Ga4AlP4As (Imm2), ε_biax = +0.8% in the (010) plane by BEEF-vdW -> average volume per atom 22 Å³ per atom
zirconium dioxide (P4_2/nmc), uniaxial strain ε = -1% along [001] by r²SCAN -> average volume per atom 11 Å³ per atom; vs experiment: unstrained ZrO2 (P42/nmc): volume 11.16 Å³/atom (diffraction)
Zr3MoPt2Si3 (Amm2) by GGA-PBEsol -> average volume per atom 16 Å³ per atom
PbSe2 (I4/mcm) by rMS-RPBEl -> average volume per atom 28 Å³ per atom
In2GaAlAs4 (P3m1) by TM -> average volume per atom 25 Å³ per atom
ordered MoGe0.25Sn0.75 (P-43m) by TM -> average volume per atom 28 Å³ per atom
MgNi2AuN (P4/mmm) by MACE-MPA-0 (machine-learned potential) -> average volume per atom 12 Å³ per atom
WMoN (Imma) by r²SCAN+SOC -> average volume per atom 12 Å³ per atom
Ba2N2F (C2/c), ε_biax = -1% in the (001) plane by GGA-PBEsol -> average volume per atom 19 Å³ per atom
Ga5Al2P3Sb4 (R3m), ε_biax = -3% in the (0001) plane by PET-OMAD-S (machine-learned potential) -> average volume per atom 24 Å³ per atom
Hf2SSe3 (P-1) by r²SCAN+rVV10 -> average volume per atom 25 Å³ per atom
Ca2AuAs (Fm-3m) by rSCAN -> average volume per atom 24 Å³ per atom